LDA gives Cs2SiF6 in Fm-3m (same cell size and shape as Cs2GeF6) a computed E_gap of 6.78 eV. PBEsol predicts that N-Nb2O5 has a volume per atom of 14.0 Å³/atom. When Nb2O5 (C2/c) is measured, the volume is 11.91 Å³/atom (diffraction). LDA gives GaB2NSb2 in P3m1 a heat of formation of 0.10 eV per atom. r²SCAN gives Ta5W4Co in P4/mmm a volume per atom of 16.3 Å³/atom. evGW@r2SCAN predicts that Ga2Te5 in Cmc21 (uniaxially strained by +0.8% along [100]) has a computed minimum vertical band gap of 1.584 eV. In experiments on Ga2Te5 (I4/m), the smallest direct gap is 1.36 eV (film, optical absorption corrected for scattering). r2SCAN+D3(BJ) predicts that Ga2Al4P5As in P3m1 (-1.5% isotropic strain within the (0001) plane) has a computed minimum vertical band gap of 2.368 eV. revM11 predicts that Na2Bi2O2SSe in P4mm has a computed E_gap of 6.24 eV. PBEsol predicts that Pu3Si2 in P4/mbm (remark: doubtful) has a c-axis lattice parameter of 4.025 Å. As measured, it has a = 7.506, c = 4.064 Å (tetragonal). r²SCAN predicts that In3GaS4Te2 in Cm (at a pressure of 3 GPa) has a largest Te–ligand distance in the first coordination shell of 2.749 Å and a change in cell volume of -9.859 %. r²SCAN predicts that Ag2Cu3CoSn2 in Pm (at a pressure of 8 GPa) has a computed E_gap of 0.00 eV. MS-B86bl gives Cd3PtGa3Ge2 in P-62m (at a pressure of 6 GPa) a volume per atom of 17.9 Å³/atom. WC gives CoPtAs in F-43m a magnetization M of 0.00 μB per atom. r2SCAN+rVV10 gives Cu2MoTe4 in I-42m (remark: without LO-TO splitting) a highest-frequency Γ mode without LO–TO splitting of 275 1/cm. PET-OMat-S (machine-learned potential) gives Ag2PbS3 in Cc a G_H of 9.61 GPa, an isotropic Young's modulus in the Voigt–Reuss–Hill (VRH) scheme of 27.01 GPa, a Poisson's ratio (Voigt–Reuss–Hill average) of 0.405, a longitudinal sound velocity v_l (polycrystalline) of 3.293 km/s, a polycrystalline shear wave velocity of 1.318 km/s and an elastic Debye temperature θ_D of 150.1 K. HISS gives ZnSnSb2 in I-42d (+3% uniaxial strain along [100], other dimensions held) a computed E_gap of 0.66 eV. Experimentally, unstrained ZnSnSb2 (chalcopyrite, I-42d) has a band gap of 0.4 eV. PET-OMat-S (machine-learned potential) predicts that Co4IrRhSi2 in P-4m2 has a volume per atom of 11.9 Å³/atom. PET-OMat-S (machine-learned potential) predicts that Hf2OsIn in P4/mmm has a heat of formation of -0.39 eV per atom. WC predicts that Ca2ScAgS4 in P2/m (uniaxially strained by +1.2% along [100]) has a computed minimum vertical band gap of 0.964 eV. r²SCAN gives Cu4Hg2SnGeSe8 in Amm2 ([010]–[100] shear strain: +0.75%) an average nearest-neighbor distance ⟨d_NN⟩ of 2.458 Å and a largest Se–ligand distance in the first coordination shell of 2.708 Å. r²SCAN predicts that beta′-MoO3 in P21/c has a lattice constant a of 7.206 Å, a b-axis length of 7.622 Å, a c-axis lattice parameter of 10.53 Å, a crystallographic density D_x of 4.455 g cm⁻³, an average nearest-neighbor distance ⟨d_NN⟩ of 1.767 Å and a β (conventional cell) of 132.1 degrees. Experimentally, MoO3 (P21/c) has a = 7.425 Å (neutron powder diffraction, on the paper's own axes). Experimentally, MoO3 (molybdite, orthorhombic, Pnma) has a density of 4.692 g/cm³ (294 K). PBEsol0 gives AgCdGaTe2Se in Cc (+3% isotropic strain within the (100) plane) a computed E_gap of 1.42 eV. PBEsol gives Rh4Ni in R-3m a magnetization M of 0.14 μB per atom. rev-vdW-DF2 predicts that NbN in I41md has a computed minimum vertical band gap of 0.652 eV. HSE06 gives GaAl3P3Sb in R3m a volume per atom of 22.5 Å³/atom. GFN1-xTB (tight binding) predicts that In4AlP4Sb in Imm2 has a volume per atom of 26.4 Å³/atom. GFN1-xTB (tight binding) gives CoSi2 in Pnnm a volume per atom of 14.4 Å³/atom. As measured, CoSi2 (Fm-3m) has a volume of 12.87 Å³/atom (diffraction). PBEsol predicts that Fe4Pd3Ni in I4/mmm (-1.6% isotropic strain within the (001) plane) has a lattice constant a of 3.640 Å, a c-axis lattice parameter of 14.99 Å, a crystallographic density D_x of 10.05 g cm⁻³, an average nearest-neighbor distance ⟨d_NN⟩ of 2.574 Å, a shortest center-to-vertex distance in the Pd coordination polyhedron of 2.574 Å and a largest Pd–ligand distance in the first coordination shell of 2.650 Å. MACE-MPA-0 (machine-learned potential) predicts that Cd2CuHgTe4 in Pmm2 has an elastic Debye temperature θ_D of 146.5 K. RPA@r2SCAN gives SrCa2NP in P4/mmm a heat of formation of -1.04 eV per atom. r²SCAN predicts that Mo5Mn3 in P4/mmm (remark: doubtful) has a computed E_gap of 0.00 eV. PBEsol+DMFT gives MnCu3Zn4 in P4/mmm (-1.5% isotropic strain within the (100) plane) a largest local d moment surviving at long times in the paramagnet of 2.592 Bohr magnetons and a highest instantaneous on-site magnetic moment of the d electrons of 2.960 Bohr magnetons. WC predicts that Y3IrAl3SnGe in P-6 (+1.5% uniaxial strain along [11-20]) has a D(E) averaged from about 0.2 eV below to about 0.2 eV above E_F of 0.270 states/eV per atom.